Computed values

Task: estimate the r2SCAN with HSE06 band edges result for a missing oxygen atom (v(O)) in orthorhombic perovskite GaLaO3 (defect on 8d at 0.23, 0.54, 0.73, under the growth conditions where it forms most easily) (remark: further charges may be stable).
Answer: defect formation energy at the valence band maximum (q = +2) -4.75 eV, defect formation energy at the valence band maximum (q = +1) -1.48 eV, defect formation energy at the valence band maximum (q = 0) 1.93 eV, defect formation energy at the valence band maximum (q = -1) 7.13 eV and defect formation energy at the valence band maximum (q = -2) 12.27 eV

Q: What does r2SCAN+U give for a neutral missing phosphorus atom (v(P)) in O8PW2 (space group P212121, #19) (P-rich limit)?
A: The E_f is 5.76 eV.

Q: What does r2SCAN with HSE06 band edges give for a selenium-for-phosphorus substitution (Se(P)) in Ca3P14Si8 (space group P21/c, #14) (at (0.41, 0.1, 0.29) on a 4e lattice site)?
A: The (1+/0) CTL above the VBM is 1.04 eV, the (1+/0) CTL below the CBM is 0.49 eV, the (0/1-) CTL above the VBM is 1.14 eV and the (0/1-) CTL below the CBM is 0.39 eV.

Task: estimate the r²SCAN result for Sr2SnO4 (space group Cmce).
Answer: computed minimum direct band gap with spin-orbit coupling 3.76 eV
In experiments on it, the optical gap is 4.6 eV (roughly, at an unstated temperature, by optical absorption).